First-principles data

Crystal & Space group & Case & Method & Average volume per atom [Å³/atom] & expt. \\
\hline
Hg2GaTe3I & P1 & - & r2SCAN+rVV10 & 34.2 & - \\
tetragonal LaN2Ru & P4/mmm & - & r2SCAN & 14.1 & - \\
tetragonal LiN2Ta & I4_1/amd & - & optB86b-vdW & 10.0 & - \\
rhombohedral rubidium dichloroiodate & R-3m & - & r2SCAN+rVV10 & 32.0 & - \\
Rb2P2S6 & Immm & - & r2SCAN+rVV10 & 26.7 & - \\
orthorhombic Al2Ba3Ge2 & Immm & - & r2SCAN & 32.1 & - \\
monoclinic Li2P2Pt & P2_1/c & - & r2SCAN & 15.0 & - \\
orthorhombic BrCl2InK2 & Immm & - & optB86b-vdW & 32.6 & - \\
hexagonal AgLaSi & P-6m2 & - & r2SCAN & 23.8 & - \\
monoclinic B4C4Lu6O22 & C2/c & - & r2SCAN & 12.9 & - \\
Cu3TaTeSe3 & R3m & - & r2SCAN & 23.7 & - \\
tetragonal CuScSi & P4/nmm & - & r2SCAN & 15.9 & - \\
tetragonal CaRuSi & P4/nmm & - & r2SCAN+rVV10 & 19.8 & - \\
tetragonal Mo2CH & I4_1/amd & - & PBEsol & 9.5 & - \\
rhombohedral O6PtSr4 & R-3c & - & r2SCAN & 14.8 & volume = 14.81 Å³/atom (diffraction) \\
tetragonal LuSbTe & P4/nmm & - & r2SCAN+rVV10 & 26.7 & - \\
Sr3Hg6Cd5Te2 & R-3m & - & r2SCAN+rVV10 & 27.2 & - \\
CsP2 & P21/m & no spin & r2SCAN+rVV10 & 36.4 & - \\
orthorhombic arsenic dioxide & Pnma & - & HSE06 & 14.7 & volume = 13.63 Å³/atom (diffraction) \\
AgGaTeSe & Pmm2 & - & r2SCAN & 27.7 & - \\
cubic Al3MgRh4 & Im-3m & - & r2SCAN & 13.5 & - \\
rhombohedral As2InRb3 & R-3m & - & r2SCAN+rVV10 & 41.7 & - \\
hexagonal molybdenum mononitride & P6_3/mmc & - & r2SCAN & 10.0 & MoN (P63mc): volume = 10.01 Å³/atom (diffraction) \\
orthorhombic NaO6VW & Ima2 & - & r2SCAN & 14.3 & - \\
triclinic F5INbRb & P1 & - & r2SCAN & 24.5 & - \\
Mg7Pd3 & P4/mbm & - & r2SCAN & 19.1 & - \\
rhombohedral CaCl6Te & R-3 & - & r2SCAN+rVV10 & 26.9 & - \\
rhombohedral magnesium bichromate & R-3 & - & r2SCAN+rVV10 & 15.8 & - \\
orthorhombic Li2Sb & Cmcm & - & r2SCAN+rVV10 & 19.7 & Li2Sb (P-62c): volume = 19.83 Å³/atom (diffraction) \\
monoclinic NaO6ScTi2 & P2_1/m & - & HSE06 & 10.3 & - \\
monoclinic B3Dy3K2O10 & Cm & - & PBEsol & 12.9 & - \\
monoclinic H2OSi2 & Cm & - & r2SCAN+rVV10 & 14.8 & - \\